DFT results

r2SCAN predicts that monoclinic ordered TaW₀.₂₅Mo₀.₇₅ (C2/m, #12) has an atomic volume of 16.7 A^3/atom. WC predicts that cubic Ge1 Ni2 Se4 (Fd-3m, #227) has an atomic volume of 19.4 A^3/atom. PBEsol gives orthorhombic Nb11 Ti1 (Immm, #71) an atomic volume of 17.4 A^3/atom. BEEF-vdW gives monoclinic S1 Sc4 Zr1 (C2/c, #15) (at p = 0.5 GPa) an atomic volume of 22.7 A^3/atom. revTPSS gives tetragonal Ga1 Hg2 Na1 S4 (I-42m, #121) an atomic volume of 24.9 A^3/atom. PBEsol predicts that orthorhombic Ag5 Al4 (Immm, #71) ((010) in-plane biaxial strain of +2.4%) has an atomic volume of 16.4 A^3/atom. r2SCAN predicts that tetragonal Cr1 Pt7 (I4/mmm, #139) (-3% uniaxial strain parallel to [001]) has an atomic volume of 15.0 A^3/atom. r2SCAN predicts that monoclinic In2 O1 Y4 (P2₁/m, #11) ((001) in-plane biaxial strain of -1%) has an atomic volume of 26.1 A^3/atom. PBEsol gives TaPt4Ni4 (I4/mmm) an atomic volume of 13.4 A^3/atom. r2SCAN+rVV10 predicts that C20H18 (C2) has an atomic volume of 8.7 A^3/atom. Experiment gives it a volume of 9.16 Å³/atom (130 K, diffraction). PET-OMat-S (machine-learned potential) predicts that cubic C1 Sn1 Y3 (Pm-3m, #221) has an atomic volume of 23.3 A^3/atom. r2SCAN predicts that rhombohedral Mg5 S1 Se5 Zn1 (R3, #146) has an atomic volume of 25.0 A^3/atom. B3PW91 gives tetragonal Ge1 Hf1 N2 O1 (I4mm, #107) an atomic volume of 15.2 A^3/atom. r2SCAN gives rhombohedral Ca1 Ga2 (R-3m, #166) an atomic volume of 24.5 A^3/atom. MS2 gives hexagonal Na1 Nb1 S2 (P-6m2, #187) an atomic volume of 17.9 A^3/atom. Measurements on Na1 Nb1 S2 (P63/mmc) find a volume of 17.81 Å³/atom (diffraction). r2SCAN predicts that Sn2BiSbSe2S3 (Cm) has an atomic volume of 27.8 A^3/atom.